Simulation summary

| Crystal | Symmetry | System | Method | Remark | Highest-frequency Γ mode without LO–TO splitting [cm⁻¹] | experiment |
|---|---|---|---|---|---|---|
| Ge3Ga3Sb3SeS2 | P31m | +2% uniaxial deformation along [11-20], cell otherwise fixed | rVV10 | without LO-TO splitting | 262 | - |
| indium sulfide | R-3m | - | rVV10 | doubtful: it relaxed to a cell whose proportions differ from the given one's by over 8%; without LO-TO splitting | 274 | In2S3 (beta, I41/amd): highest zone-centre phonon 368 cm⁻¹ (300 K, Raman) |
| Hf2Ru | P4/mmm | - | GAM | without LO-TO splitting | 204 | - |
| ordered ZnGa0.5Al0.5 | C2/m | at p = 4 GPa | MACE-MPA-0 (machine-learned potential) | without LO-TO splitting | 254 | - |